With GGA-PBEsol, we obtain for LiAgP2 in Cc a mean atomic volume of 17.0 Å³ per atom. Calculations on Cu2SiGeAs2Te2 in #160 (periodic 2/2 multilayer) with r²SCAN yield a mean atomic volume of 24.0 Å³ per atom. In the lab, MoB2 (P6/mmm) shows a volume of 8.27 Å³/atom (diffraction). With PET-OMAD-S (machine-learned potential), we obtain for α-MoB2 in #191 a mean atomic volume of 8.6 Å³ per atom. With DFT-LDA, we obtain for Fe3Ni3C2 in #150 (periodic 1/1 multilayer) (remark: doubtful) a mean atomic volume of 9.2 Å³ per atom. Calculations on Mo2CoNi in I4/mmm with r²SCAN yield a mean atomic volume of 13.0 Å³ per atom. Calculations on Ta2NiRh in #10 (periodic 4/4 multilayer) with HSE yield a mean atomic volume of 14.9 Å³ per atom. Calculations on TaNbAs4 in #13 (periodic 2/2 multilayer) with MACE-MPA-0 (machine-learned potential) yield a mean atomic volume of 18.2 Å³ per atom. Calculations on LaIrAs in #109 with GGA-PBEsol yield a mean atomic volume of 21.6 Å³ per atom. Calculations on PdAuSn8 in C222 (1 + 1 superlattice) with GGA-PBEsol yield a mean atomic volume of 24.2 Å³ per atom. Calculations on SrInSnH in #156 with GGA-PBEsol yield a mean atomic volume of 23.7 Å³ per atom. With GGA-PBEsol, we obtain for CoPdNi2 in #166 a mean atomic volume of 11.6 Å³ per atom. When Au2Ga (Cmc21) is measured, the volume is 16.81 Å³/atom (diffraction). With TM, we obtain for Au2Ga in I4/mmm a mean atomic volume of 16.6 Å³ per atom. Calculations on Ga2BiSb in #115 (periodic 4/4 multilayer) with GGA-PBEsol yield a mean atomic volume of 30.1 Å³ per atom. Calculations on Ti2AgAu in #10 (periodic 2/2 multilayer) with HSE yield a mean atomic volume of 17.1 Å³ per atom. With r²SCAN, we obtain for Cu2AlGaS4 in I-4 (1 + 1 superlattice) a mean atomic volume of 18.5 Å³ per atom. With r²SCAN, we obtain for LaFeGe in P4/nmm a mean atomic volume of 20.6 Å³ per atom. With GGA-PBEsol, we obtain for Mg2CrMoN4 in #164 (periodic 2/2 multilayer) a mean atomic volume of 9.1 Å³ per atom. With AM05, we obtain for TaNbAsP in #8 (periodic 1/1 multilayer) a mean atomic volume of 16.3 Å³ per atom. Calculations on Cu4InSb in #216 with vdW-DF-cx yield a mean atomic volume of 15.4 Å³ per atom. With SOGGA, we obtain for MgHgS2 in #122 a mean atomic volume of 23.7 Å³ per atom. Calculations on cubic Laves phase YAl2 with MS1 yield a mean atomic volume of 20.4 Å³ per atom. Calculations on HfAuGeSi in #129 with PET-MAD-S 1.6 (machine-learned potential) yield a mean atomic volume of 17.3 Å³ per atom. With GGA-PBEsol, we obtain for Hf3Ru2Ir in #123 a mean atomic volume of 16.7 Å³ per atom. Calculations on Zr4NiCo in #97 with EAM (force field) yield a mean atomic volume of 18.0 Å³ per atom. With MACE-MPA-0 (machine-learned potential), we obtain for Nb5V5Cr2 in Pmmm (1 + 1 superlattice) a mean atomic volume of 15.2 Å³ per atom. With PET-MAD-S 1.6 (machine-learned potential), we obtain for Mg2TaPd3 in #123 a mean atomic volume of 15.8 Å³ per atom. Calculations on Hf2Nb2C2SeS in P-6m2 (1 + 1 superlattice) with PET-OMAD-S (machine-learned potential) yield a mean atomic volume of 14.4 Å³ per atom. As measured, BP (F-43m) has a volume of 11.68 Å³/atom (diffraction). Calculations on zinc-blende BP in #216 with MACE-MPA-0 (machine-learned potential) yield a mean atomic volume of 11.6 Å³ per atom. Calculations on NbAl in #123 with GGA-PBEsol yield a mean atomic volume of 16.4 Å³ per atom. With PET-MAD-S 1.6 (machine-learned potential), we obtain for TiAlB4 in P6/mmm (1 + 1 superlattice) a mean atomic volume of 8.4 Å³ per atom. Calculations on TaNbCo4 in #216 (periodic 1/1 multilayer) with TM yield a mean atomic volume of 12.3 Å³ per atom. Calculations on Ba2AlGaSn2H2 in #156 (periodic 1/1 multilayer) with GGA-PBEsol yield a mean atomic volume of 23.4 Å³ per atom.